| crystal | space group | system | method | theoretical band gap [eV] | experiment |
|---|---|---|---|---|---|
| monoclinic Na3BN2 | P21/c, monoclinic | - | HSE06 hybrid DFT | 2.93 | - |
| monoclinic Cu2SnSeS2 | Cc, monoclinic | - | HSE06 hybrid DFT | 0.58 | - |
| Ag16Ga16Te7SeS24 | C2 | - | r2SCANh | 1.97 | - |
| monoclinic Ba2TaN3 | C2/c, monoclinic | - | HSE06+D3 | 2.96 | - |
| hexagonal barium aluminum borate difluoride | P-62c, hexagonal | - | HSE06 hybrid DFT | 8.30 | optical gap = 7.52 eV (UV absorption edge) |
| monoclinic Cu16Zn8Sn7SiS32 | Cm, monoclinic | - | r2SCANh | 1.26 | - |
| orthorhombic InAlO2 | Pna21, orthorhombic | - | evGW0 | 2.39 | - |
| Cu2SiS3 | Cmc21 | - | an optimally tuned hybrid with spin-orbit coupling | 2.58 | Cu2SiS3 (phase not stated): band gap = 2.56 eV |
| monoclinic ZrMoO4 | C2/m, monoclinic | - | HSE06 hybrid DFT | 0.67 | - |
| monoclinic SbS2 | C2/m, monoclinic | - | an optimally tuned hybrid with spin-orbit coupling | 1.69 | - |
| monoclinic CdC4N2H14Cl4 | P21/c, monoclinic | - | HSE06 hybrid DFT | 4.85 | - |
| hexagonal Sc3Rh2In3 | P-62m, hexagonal | - | r2SCAN meta-GGA | 0.00 | - |
| tetragonal LaBi2O4I | P4/mmm, tetragonal | - | HSE06 hybrid DFT | 1.99 | - |
| orthorhombic In5Ge | Cmmm, orthorhombic | - | r2SCAN+rVV10 | 0.00 | - |
| ilmenite-type lithium metaarsenate | R-3, rhombohedral | - | optB86b-vdW | 3.66 | - |
| rhombohedral Li4Hf3S8 | R-3m, rhombohedral | - | HSE06 hybrid DFT | 1.58 | - |
| Bi3TeS6 | P21/m | no spin | r2SCAN+rVV10 | 0.00 | - |
| orthorhombic TlBiO3 | Pna21, orthorhombic | - | G0W0 with spin-orbit coupling | 2.24 | - |
| monoclinic BaCu2Se3 | P21/m, monoclinic | - | HSE06 hybrid DFT | 0.00 | - |
| triclinic RbCuTe3 | P-1, triclinic | - | r2SCAN+rVV10 | 0.34 | - |
| rhombohedral Y6UO12 | R-3, rhombohedral | - | DD-r2SCANH with spin-orbit coupling | 4.50 | - |
| hexagonal InGaTeSe | P-6m2, hexagonal | - | HSE06 hybrid DFT | 1.09 | - |
| monoclinic Sr3Ta2O8 | C2/c, monoclinic | - | r2SCAN meta-GGA | 4.46 | - |
| monoclinic Ba8Bi4O17 | Cm, monoclinic | - | HSE06 hybrid DFT | 2.17 | - |
| LiMgSb | P63mc | - | r2SCAN+rVV10 | 1.46 | - |
| LaNiSb | P63/mmc | - | HSE06 with spin-orbit coupling | 0.00 | - |
| MgGa16Sn8O40 | Pm | no spin | r2SCAN meta-GGA | 1.45 | - |
| triclinic Na4Ge2Te5 | P-1, triclinic | - | r2SCAN+rVV10 | 1.27 | - |
| rhombohedral CaHgO2 | R-3m, rhombohedral | start: r²SCAN | GW (G₀W₀@r2SCAN) | 4.43 | - |
| tetragonal Be5Te3Se2 | I-4m2, tetragonal | - | HSE06 hybrid DFT | 2.63 | - |
| BaSeF | C2/m | - | HSE06 hybrid DFT | 2.94 | - |
| tetragonal NaMgSb | P4/nmm, tetragonal | - | r2SCAN+rVV10 | 1.46 | - |